Computed values

We ran r2SCAN on Bi₂In in P6/mmm, no. 191 (uniaxial ε_[1-100] = +1.6%, ε_⊥ = 0) and found that its DOS near E_F (about ±0.2 eV) is 0.503 states/eV per atom.

We ran r2SCAN+D3(BJ) on C10H24Cu2N4O8 in P-1 (at 2 GPa) (remark: not the ground state) and found that its volume per atom is 7.6 Å^3/atom. As measured, C10H24Cu2N4O8 (P-1) at ambient pressure has a volume of 8.57 Å³/atom (123 K, diffraction).

When tetragonal tungsten(VI) oxide in P4/nmm, no. 129 (applied [100]–[001] shear of +4.5%) is calculated with LDA, the strain energy per atom is 5.419 meV per atom and the shear stress σ_s is 2.846 GPa.

We ran LDA on Cu2SiSe4 in I-42m (+1.6% biaxial strain in the (110) plane) and found that its DOS near E_F (about ±0.2 eV) is 0.807 states/eV per atom.

When Fe₂BaAs₄O₁₄ in C2/c, no. 15 is calculated with DD-r2SCANH (remark: not the ground state), the calculated energy band gap is 4.77 eV.

We ran PET-OMat-S (machine-learned potential) on Fe₂La₂O₃S₂ in I4/mmm, no. 139 (+2.4% axial strain in the [110] direction) and found that its volume per atom is 17.1 Å^3/atom.

We ran HSE06 on NiPt₂Mg in P4/mmm, no. 123 (spin-unpolarized) and found that its calculated energy band gap is 0.00 eV.

We ran HSE12 on Bi₂Te₃ (bismuth telluride) in Fdd2, no. 43 (+2% equibiaxial strain in (100)) and found that its calculated smallest direct gap is 1.025 eV. When unstrained Bi2Te3 (R-3m) is measured, the smallest direct gap is 0.18 eV.

We ran r2SCAN on bismuth iridate pyrochlore (-1.6% axial strain in the [111] direction) and found that its DOS near E_F (about ±0.4 eV) is 0.331 states/eV per atom, its strain energy per atom is 2.457 meV per atom and its applied uniaxial stress (σ > 0 for tension) is -3.811 GPa.

When MgCoSn in P4/nmm is calculated with r2SCAN (remark: doubtful), the G_VRH is 28.97 GPa, the E_VRH is 76.50 GPa, the second-order elastic constant C11 is 145.6 GPa, the second-order elastic constant C12 is 17.29 GPa, the second-order elastic constant C13 is 43.40 GPa and the second-order elastic constant C33 is 141.2 GPa.

When MgLi2SiTe4 in I-42m is calculated with PET-OMat-S+D3(BJ) (machine-learned potential), the second-order elastic constant C44 is 14.76 GPa, the ν (Hill average) is 0.327, the isotropic aggregate V_P is 3.489 km s⁻¹, the polycrystalline transverse sound velocity is 1.769 km s⁻¹ and the Debye temperature (elastic) is 192.2 K.

We ran r2SCAN on Zr₃LiO₆ in Cm, no. 8 and found that its DOS near E_F (about ±0.2 eV) is 0.357 states/eV per atom.